Simulation summary

Q: What does DFT (LDA) give for SiSn in Fm-3m?
A: The volume per atom is 21.2 Å³ per atom.

Q: What does DFT-PBE give for CrVBi2 in P-3m1?
A: The density of states N(E) averaged over approximately E_F ± 0.2 eV is 0.781 states/eV per atom, the spin polarization near the Fermi level is 64.35 % and the highest spin moment of any atom is 3.061 Bohr magnetons.

Task: estimate the PET-OMat-S (machine-learned potential) result for YScAuGa in F-43m.
Answer: volume per atom 21.6 Å³ per atom

Task: estimate the DFT-PBEsol result for Li2TaNbO6 in R-3 (-0.5% uniaxial strain along [11-20]).
Answer: unit-cell edge length a 5.162 Å, unit-cell edge length c 13.75 Å, crystallographic density D_x 6.042 g/cm³, avg. NN distance r_NN 1.980 Å, minimum first-shell distance around O 1.976 Å and distance from O to its farthest first-shell neighbor 1.989 Å

Task: estimate the WC result for SrHfS3 in P4mm.
Answer: calculated VBM–CBM gap 0.58 eV

Task: estimate the PET-OMat-S (machine-learned potential) result for Ru2PtNi in P4/mmm (-2.4% strain applied along the [100] axis).
Answer: volume per atom 13.5 Å³ per atom

Task: estimate the HSE06@PBE result for InGa2AlP4 in Amm2 (-3% biaxial strain in the (100) plane, other dimensions held).
Answer: calculated minimum direct band gap 1.873 eV

Task: estimate the DFT (LDA) result for a 2D slab of Sn2GeSe6 (+6% in-plane biaxial strain) (remark: without LO-TO splitting).
Answer: top zone-centre optical mode 251 cm^-1

Q: What does DFT-PBEsol give for Mg5S2Se2Te in Imm2?
A: The calculated VBM–CBM gap is 1.77 eV.

Task: estimate the DFT-PBEsol result for Zn3S2Se in Imm2.
Answer: volume per atom 20.2 Å³ per atom

Q: What does HSE06@PBE give for rutile HfO2 in P42/mnm?
A: The calculated VBM–CBM gap is 5.91 eV.
When HfO2 (phase not stated) is measured, the band gap is 6.0 eV.

Q: What does WC give for RuSe2 in Pnnm?
A: The calculated minimum direct band gap is 1.098 eV.

Q: What does DFT-PBEsol give for Mn3Ir in P63/mmc (-0.8% biaxial strain in the (11-20) plane)?
A: The density of states N(E) averaged over approximately E_F ± 0.2 eV is 1.048 states/eV per atom, the strain energy per atom is 2.837 meV per atom and the average in-plane stress (σ_xx + σ_yy)/2 (tensile > 0) is -5.135 GPa.

Q: What does LAK give for PbTa4C4Sn in P3m1?
A: The density of states N(E) averaged over approximately E_F ± 0.2 eV is 0.175 states/eV per atom.

Task: estimate the DFT-PBE result for C49 TiSi2 (+1.5% (010) biaxial strain, out-of-plane dimension fixed).
Answer: density of states N(E) averaged over approximately E_F ± 0.2 eV 0.285 states/eV per atom, strain energy per atom 7.051 meV per atom and average in-plane stress (σ_xx + σ_yy)/2 (tensile > 0) 5.282 GPa

Q: What does r2SCAN+SOC give for WCrGe2Si2 in Amm2 (+1% biaxial strain in the (001) plane)?
A: The volume per atom is 13.7 Å³ per atom.

Task: estimate the DFT (LDA) result for Sr2TiBiO6 in Fm-3m.
Answer: density of states N(E) averaged over approximately E_F ± 0.2 eV 0.194 states/eV per atom

Task: estimate the DFT-r2SCAN result for Pb2SnTiO6 in P4/mmm.
Answer: calculated VBM–CBM gap 2.19 eV

Q: What does EAM (force field) give for Fe2CoNi2 in I4mm?
A: The lowest optical phonon frequency at Γ (imaginary shown as negative) is 126.6 cm^-1.

Task: estimate the DFT-PBE result for HfSiC2 in R3m (at a pressure of 3 GPa).
Answer: volume per atom 13.1 Å³ per atom

Task: estimate the DFT-PBEsol result for La2TiMoN4 in P-6m2.
Answer: density of states N(E) averaged over approximately E_F ± 0.2 eV 0.263 states/eV per atom

Task: estimate the DFT-r2SCAN result for TiSi3O8 in Fmm2 (remark: doubtful).
Answer: electron band mass 6.64 mₑ

Q: What does DFT-PBE give for TiTaSiGe in Pmmm (-1% strain applied along the [100] axis)?
A: The unit-cell edge length a is 3.579 Å, the lattice parameter b is 4.669 Å, the unit-cell edge length c is 7.621 Å, the crystallographic density D_x is 8.593 g/cm³, the avg. NN distance r_NN is 2.599 Å and the minimum first-shell distance around Ge is 2.582 Å.

Task: estimate the DFT-PBE result for LuGa3O6 in Cm (remark: doubtful).
Answer: hole effective mass (harmonic mean over directions) 1.464 mₑ

Q: What does rev-vdW-DF2 give for PbSi4CGe4 in R3m (at a pressure of 6 GPa)?
A: The density of states N(E) averaged over approximately E_F ± 0.2 eV is 0.235 states/eV per atom.

Q: What does WC give for YSc2N3 in P-3m1?
A: The formation enthalpy is -1.96 eV per atom.

Q: What does PET-OMat-S (machine-learned potential) give for FeNiSi2 in Pmn2_1?
A: The volume per atom is 11.9 Å³ per atom.

Q: What does DFT-PBEsol give for TiPdSi2 in Pmc2_1?
A: The volume per atom is 14.5 Å³ per atom.

Task: estimate the MACE-MPA-0 (machine-learned potential) result for CoRuNi in P3m1.
Answer: volume per atom 12.2 Å³ per atom

Task: estimate the DFT-HSE06 result for a 2D slab of BiSbSTe2 (-0.5% in-plane biaxial strain).
Answer: calculated VBM–CBM gap 1.21 eV

Task: estimate the vdW-DF result for FeSb2 in Pnnm.
Answer: volume per atom 22.0 Å³ per atom
Experiment gives it a volume of 20.94 Å³/atom (diffraction).

Task: estimate the DFT-PBE result for a sheet of MoTaSe4 (on the lattice of HfTaSe4).
Answer: avg. NN distance r_NN 2.614 Å, z_max − z_min of the atomic positions 3.170 Å and ⟨d⟩ from the Mo site to its 6 NNs 2.610 Å